| Crystal | Symmetry | Method | Remark | Highest phonon wavenumber at q = 0 (without LO–TO splitting) [cm-1] | observed |
|---|---|---|---|---|---|
| ScSbO4 | I41/a | MACE-MPA-0 (machine-learned potential) | without LO-TO splitting | 708 | - |
| InGaAl2Sb4 | #115 | r2SCAN meta-GGA | without LO-TO splitting | 329 | - |
| KScS2 | R-3m | DFT (PBEsol) | without LO-TO splitting | 331 | - |
| Ga2S3 | R-3 | r2SCAN meta-GGA | without LO-TO splitting | 354 | Ga2S3 (Cc): highest zone-centre phonon = 407 cm⁻¹ (powder, Raman scattering) |